Calculated properties

## NbZn2 [I4/mmm]
MS-PBEl results
atomic volume: 15.1 Å^3/atom
lab value: NbZn2 (P63/mmc): volume 15.02 Å³/atom (diffraction)

## Y5Nb2O12 [C2/m], +2% biaxial strain in the (001) plane
MACE-MPA-0 (machine-learned potential) results
atomic volume: 14.0 Å^3/atom

## tetragonal CTe₂ (carbon ditelluride) [P4₂/mnm]
HSE06+D3 results
atomic volume: 40.4 Å^3/atom

## orthorhombic MnCo₂Zn₃ [Cmmm]
DFT (PBEsol) results
atomic volume: 12.0 Å^3/atom

## cubic UCo₄Sn [F-43m]
HISS results
atomic volume: 13.2 Å^3/atom

## monoclinic C₁₆H₁₂Se₂ [P2₁/c]
r²SCAN+D3(BJ) results
atomic volume: 11.0 Å^3/atom

## Ti2Ir [Fd-3m]
DFT (PBEsol) results
atomic volume: 16.0 Å^3/atom

## rhombohedral C₆H₁₈B₃Cl₆N₃Ge₃ [R3c]
HSE06+D3(BJ) results
atomic volume: 13.1 Å^3/atom

## monoclinic RuFeP₂ [P2₁/m]
PET-OMat-S (machine-learned potential) results
atomic volume: 12.5 Å^3/atom

## ferrocene (C₁₀H₁₀Fe) [P2₁/c], at 3 GPa
r²SCAN+D3(BJ) results
atomic volume: 7.6 Å^3/atom

## monoclinic MgPb₂I₆ [C2/m]
r²SCAN+rVV10 results
atomic volume: 40.2 Å^3/atom

## monoclinic FePd₂Ni [P2/m]
DFT (PBEsol) results
atomic volume: 13.0 Å^3/atom